When LiInSi in P63mc is calculated with DFT-HSE06, the computed least direct gap is 0.83 eV.
When orthorhombic Ba₃Hf₄Ta₄O₂₁ in Cmcm is calculated with DFT-r2SCAN, the computed least direct gap is 3.67 eV.
We ran DFT-HSE06 on triclinic Mg₅ZrTa₂N₈ in P1̄ and found that its computed least direct gap is 2.36 eV.
We ran r2SCAN+D4 on rhombohedral AlSiS in R3̄m and found that its computed least direct gap is 1.90 eV.
We ran DFT-HSE06 on Cu3NiPd2O6 in I4122 and found that its computed least direct gap is 2.98 eV.
We ran DFT-r2SCAN on Ga4SnO8 in C2/m and found that its computed least direct gap is 2.94 eV.
Experimentally, HfO2 (phase not stated) has a smallest direct gap of 5.9 eV. Experimentally, HfO2 (tetragonal, P42/nmc) has a density of 10 g/cm³ (high-temperature form). When rutile HfO₂ in P4₂/mnm is calculated with r2SCANh, the computed least direct gap is 5.45 eV, the density is 9.31 g/cm³ and the energy above competing phases is 41 meV/atom.
Experimentally, BN (hexagonal (layered), P63/mmc) has a smallest direct gap of 6.42 eV (film, 300 K, photocurrent excitation spectroscopy). We ran DFT-HSE06 on w-BN in P63mc and found that its computed least direct gap is 9.96 eV.
We ran DFT-r2SCAN on YScTe2Se2 in P21/c and found that its computed least direct gap is 0.70 eV.
In experiments on In0.2Al0.8N (alloy, P63mc), the band gap is 4.44 eV (film, in the basal plane, 300 K, spectroscopic ellipsometry). We ran DFT-HSE06 on monoclinic ordered In₀.₂Al₀.₈N in Cc and found that its computed least direct gap is 4.13 eV, its computed band gap with spin-orbit coupling is 4.13 eV, its density is 4.32 g/cm³ and its energy above competing phases is 46 meV/atom.
When monoclinic SnP₂S₆ in Cc is calculated with r2SCAN+rVV10, the computed least direct gap is 2.23 eV.
When HgBe5I12 in P1 is calculated with DFT-r2SCAN, the computed least direct gap is 2.61 eV.
We ran DFT-HSE06 on monoclinic Ag₇NbS₆ in Pc and found that its computed least direct gap is 1.74 eV, its computed band gap with spin-orbit coupling is 1.68 eV, its density is 5.58 g/cm³ and its energy above competing phases is 55 meV/atom.
We ran DFT-HSE06 on NbOF3 in P212121 and found that its computed least direct gap is 5.43 eV.
When monoclinic CsKPdC₂ in C2/m is calculated with DFT-HSE06, the computed least direct gap is 2.40 eV.
When monoclinic NaCaTiTaO₆ in P2₁ is calculated with DFT-r2SCAN, the computed least direct gap is 2.78 eV.
When LuZnHfN3 in P63mc is calculated with r2SCAN+rVV10, the computed least direct gap is 2.51 eV.
We ran DFT-r2SCAN on monoclinic In₂WO₄ in Cm (spin-paired calculation) and found that its computed least direct gap is 2.40 eV.
As measured, Al2Si2O7 (metakaolinite) has a density of 2.6 g/cm³ (298 K). We ran DFT-HSE06 on monoclinic Al₂Si₂O₇ in C2/m and found that its computed least direct gap is 7.35 eV, its density is 3.45 g/cm³ and its energy above competing phases is 94 meV/atom.
We ran DFT-HSE06 on monoclinic MgBe₂Sc₂Ti₂O₁₀ in P2₁/c and found that its computed least direct gap is 4.97 eV.
We ran DFT-HSE06 on cubic ordered CdSe₀.₂₅S₀.₇₅ in P4̄3m and found that its computed least direct gap is 1.90 eV, its computed band gap with spin-orbit coupling is 1.84 eV, its density is 4.93 g/cm³ and its energy above competing phases is 7 meV/atom.
When tetragonal AuGaTe₂ in I4̄2d is calculated with DFT-HSE06, the computed least direct gap is 0.28 eV.
When chalcopyrite BeCN₂ is calculated with DFT-HSE06, the computed least direct gap is 5.18 eV and the density is 3.38 g/cm³.
When AuSbS2 in P21/c is calculated with DFT-HSE06, the computed least direct gap is 2.16 eV and the computed band gap with spin-orbit coupling is 1.52 eV.